Computed values

formula, symmetry, system, experiment, method, remark, result
Hf3ZrO8, I-42m, "Si substituting for Hf (site 1 of 2), 1 in 6", -, r²SCAN, -, cell parameter a 5.006 Å; c-axis lattice parameter 10.44 Å; average distance from the dopant site to its 4 nearest neighbors 1.677 Å; per-atom volume change ΔV/V_0 -1.175 %
(111) intermetallic Co₃Cu surface, Pm-3m, 8.2 Å film, -, PBE, -, γ_surf 1.81 J m-2
sodium cadmium tin sulfide Na₂CdSnS₄, I-42m, "(001) surface plane, 16.4 Å film", -, PBE+D3(BJ), doubtful: it includes the strain energy of another functional's geometry, γ_surf 0.91 J m-2
ordered CdSe₀.₂Te₀.₈, Cm, "point defect Li_Cd (site 3 of 5), 1 in 15", "undoped CdSe0.2Te0.8 (alloy, F-43m): band gap = 1.43 eV (photoluminescence)", PBE+D3, -, calculated widest gap in the density of states around E_F 0.588 eV; calculated HOMO-LUMO gap 0.000 eV
magnesium cadmium zinc oxide MgCd₂Zn₃O₆, P3m1, "neutral point defect Mg_Zn (site 2 of 3), 36-atom cell", -, PBE, -, "avg. 1NN radial relaxation around the defect (+ outward, − inward) -0.013 Å; maximum change in position of a host atom 0.014 Å"
Bi2SbAsSeTe5, Pm, "sheet, 1 layer", -, HSE06@PBE, -, VBM depth below vacuum 5.19 eV
cadmium manganese chloride CdMnCl₄, C2/m, "freestanding sheet, 2 layers", -, LDA, -, cleavage energy 0.14 J m-2
manganese platinum antimonide MnPtSb, F-43m, "(110) surface plane, 11.0 Å film", -, PBE, -, γ_surf 1.01 J m-2
ordered Hf₀.₅Ti₀.₅O₂, I4₁md, -, "Hf0.5Ti0.5O2 (orthorhombic, Pbcn): optical gap = 3.42 eV (nanostructure, nanocrystalline sputtered film, allowed indirect transition, optical transmission)", PBE+U, -, calculated electronic band gap 2.62 eV
ordered Sn₀.₅Si₀.₁₂₅Ge₀.₃₇₅O₂, Immm, -, -, RPBE, doubtful: it includes the strain energy of another functional's geometry, formation energy per atom -1.46 eV per atom
Zr3CN2, P-3m1, "neutral N vacancy, 24-atom cell", -, PBE, -, "avg. 1NN radial relaxation around the defect (+ outward, − inward) 0.056 Å; maximum change in position of a host atom 0.060 Å"
ordered NiSe₀.₅Te₀.₅, P4mm, "freestanding sheet, 1 layer", -, PBE+D3(BJ), doubtful, electron work function 4.99 eV
Li₃PSe₂S₂, Fmm2, -, -, PBE+D4, -, volume per atom 20.6 A^3/atom
cobalt cadmium silicide Co₂CdSi, P4/mmm, "(110) surface plane, 3.9 Å film", -, PBE, -, mean nearest-neighbour (NN) spacing 2.461 Å; vertical distance between the film's topmost and bottommost nuclei 2.273 Å; shortest interatomic distance 2.332 Å
CoCu, P-6m2, "(11-20) surface, 7.4 Å film", -, PW91, -, DOS within ~0.2 eV of E_F 1.054 states/eV per atom; maximum site-projected spin moment 1.779 μB
Bi₃SbTe₆, Cm, "freestanding sheet, 1 layer", -, HSE06@PBE, -, calculated electronic band gap 1.36 eV
MoPt2-type VPt2, Immm, "(001) surface, 4.2 Å film", -, rev-vdW-DF2, -, γ_surf 2.67 J m-2
Li₃Na₃Cl₄I₂, P2/m, "neutral point defect V_Cl (site 2 of 2), 24-atom cell, from the pure elements", -, PET-OMat-S+D3(BJ) (machine-learned potential), -, formation energy E_f 4.94 eV
intermetallic Cd₃Ag₃In₂, Fmmm, -, -, r²SCAN, -, volume per atom 20.2 A^3/atom
TaSiC2, P63mc, "Al substituting for Si, 1 in 8", -, PBE, -, DOS within ~0.4 eV of E_F 0.316 states/eV per atom
(010) AlIn₂PSb₂ surface, Imm2, 6.6 Å film, -, PBE, -, calculated electronic band gap 0.00 eV
(100) intermetallic CoNi₆ surface, C2/m, 9.9 Å film, -, PBEsol, -, mean nearest-neighbour (NN) spacing 2.400 Å; vertical distance between the film's topmost and bottommost nuclei 8.965 Å; shortest interatomic distance 2.353 Å
ordered Ta₀.₂₅Nb₀.₇₅Ru, Cmmm, -, -, PBEsol, -, lowest zone-center optical phonon frequency (negative if imaginary) 47.16 1/cm
WC-type NbN, P-6m2, "(11-20) surface, 5.9 Å film", NbN (phase not stated): work function = 3.92 eV, PBEsol, -, electron work function 4.07 eV